Simulation summary

Cs2Pt (P63/mmc) by HSE06 → theoretical E_g (direct) 2.643 eV
tetragonal Nb₂CaPbO₆ (P4/mmm, tetragonal) by MACE-MPA-0 (machine-learned potential) → atomic volume 13.5 Å³/atom
SnVS3Se (P3m1), at 6 GPa by vdW-DF-cx → theoretical band-gap energy 0.00 eV
trigonal Zn₂CdMgS₄ (P3m1, trigonal), under biaxial strain of -1.5% in the (0001) plane by PBEsol → atomic volume 20.9 Å³/atom
monoclinic Co₄GeSi₃ (P2₁, monoclinic), +1.2% [010] uniaxial strain by r2SCAN → mean density of states in a window of roughly ±0.4 eV centred on E_F 0.506 states/eV per atom, strain-induced change in total energy 1.121 meV per atom, applied uniaxial stress (σ > 0 for tension) 2.758 GPa
trigonal NiCrTe₂ (P-3m1, trigonal), +3% [11-20] uniaxial strain by PBE → theoretical band-gap energy 0.00 eV
rhombohedral CoCu₃N (R3m, rhombohedral) by PBE → ΔH_f 0.47 eV atom⁻¹
tetragonal Ti₂SrBaO₆ (P4/mmm, tetragonal) by PBE → theoretical E_g (direct) 2.012 eV; vs experiment: Ti2SrBaO6 (alloy, Pm-3m): smallest direct gap = 3.96 eV (film, optical transmittance)
CoSn2 (I4/mcm), +1.5% biaxial strain in the (001) plane by PET-OMat-S (machine-learned potential) → strain-induced change in total energy 5.017 meV per atom, average of the two in-plane principal stresses (tension taken as positive) 2.807 GPa
zincblende AlAs, under biaxial strain of +0.75% in the (001) plane by GFN1-xTB (tight binding) → strain-induced change in total energy 0.519 meV per atom, average of the two in-plane principal stresses (tension taken as positive) 0.532 GPa
YBO3 (Pm-3m) by PBEsol → wavenumber of the lowest-lying optical phonon at the Brillouin zone centre (negative if imaginary) -624.3 cm⁻¹
Ca2In2O5 (Ima2), -0.5% biaxial strain in the (001) plane by r2SCAN → conduction-band effective mass 0.35 m0
monoclinic V₂CoO₆ (C2/m, monoclinic) by LDA → largest single-site spin moment (m_max) 2.357 μ_B; vs experiment: ordered moment = 4.77 μB (for Co, 4 K, neutron powder diffraction)
Be2ZnH6 (C222) by PET-MAD-S 1.6 (machine-learned potential) → atomic volume 10.3 Å³/atom
tetragonal CuAgY₂Cl₈ (P-4, tetragonal) by PW91 → theoretical E_g (direct) 2.894 eV
orthorhombic TaScO₄ (Cmc2₁, orthorhombic), -1.2% [100] uniaxial strain by MACE-MPA-0+D3(BJ) (machine-learned potential) → atomic volume 12.7 Å³/atom
trigonal MoNb₅C₃N₃ (P3m1, trigonal), under biaxial strain of -1.5% in the (0001) plane by r2SCAN → a 2.967 Å, c-axis length 16.64 Å, density 8.356 g/cm^3, average nearest-neighbour interatomic distance 2.172 Å, distance from niobium to the closest atom in its first coordination shell 2.149 Å, maximum first-shell bond length around niobium 2.302 Å
rhombohedral Co₃SeSn₂S (R3m, rhombohedral) by PET-OMat-S (machine-learned potential) → ΔH_f -0.29 eV atom⁻¹
monoclinic Co₃RuSi₈ (C2/m, monoclinic) by PBE (remark: doubtful: it includes the strain energy of another functional's geometry) → ΔH_f -0.38 eV atom⁻¹
hexagonal LiNaTe₂ (P6₃/mmc, hexagonal) by PBEsol → mean density of states in a window of roughly ±0.2 eV centred on E_F 0.113 states/eV per atom
orthorhombic Sn₂CdPb₃Te₆ (Amm2, orthorhombic), under biaxial strain of -3% in the (100) plane by PBE → maximum first-shell bond length around tellurium 3.245 Å, lattice strain Δd/d_0 of the (100) planes 0.486 %
cubic TiSrO₃ (Pm-3m, cubic) by BLYP → G_H 107.8 GPa, aggregate Young's modulus Y (VRH) 265.7 GPa, elastic stiffness constant C11 305.0 GPa, elastic stiffness constant C12 95.94 GPa, elastic stiffness constant C44 110.0 GPa; vs experiment: shear modulus = 116.8 GPa, Young's modulus = 267 GPa, C11 = 315.6 GPa (single crystal, 300 K), C12 = 100.64 GPa (cubic, single crystal, 298 K), C44 = 125 GPa (cubic perovskite, resonant ultrasound spectroscopy)
tetragonal GaInTe₂ (I4/mcm, tetragonal), +2.4% [001] uniaxial strain by HSE03 (remark: doubtful: the step to a band edge, which was taken from another method's bands, may not hold here) → theoretical band-gap energy 0.00 eV
Lu2InGaO6 (P-3m1) by LDA (remark: doubtful) → direction-averaged hole mass m_h (harmonic mean) 0.597 m0
2H-WSe₂, +3% (0001) biaxial strain, out-of-plane dimension fixed by LDA → theoretical E_g (direct) 1.279 eV; vs experiment: unstrained WSe2 (P63/mmc): smallest direct gap = 1.69 eV (0 K, reflectance of the A exciton)
monoclinic GeSi₃O₈ (C2, monoclinic), under biaxial strain of +2.4% in the (001) plane by r2SCAN → direction-averaged hole mass m_h (harmonic mean) 2.318 m0
BAlN2 (P-4m2) by PBEsol → theoretical band-gap energy 2.92 eV
PdNi3 (P4/mmm) by SCAN → net magnetization 0.62 μ_B/atom; vs experiment: Ni0.75Pd0.25 (alloy, Fm-3m): saturation moment per atom = 0.59 μB
orthorhombic AlGaTa₂ (Cmmm, orthorhombic) by r2SCAN → mean density of states in a window of roughly ±0.2 eV centred on E_F 0.371 states/eV per atom, ⟨v_F⟩ 6.061 10⁵ m/s
monoclinic PtWS₂Se₂ (C2/m, monoclinic) by HSE03 → theoretical band-gap energy 0.00 eV
rhombohedral SnSrSe₂ (R-3m, rhombohedral) by PBE → density 5.039 g/cm^3, average nearest-neighbour interatomic distance 3.097 Å, a 4.390 Å, c-axis length 21.58 Å, average distance from the Sr site to its 6 nearest neighbors 3.129 Å
rhombohedral Al₄Se₃S (R3m, rhombohedral) by PBE+D3(BJ) → ΔH_f -0.71 eV atom⁻¹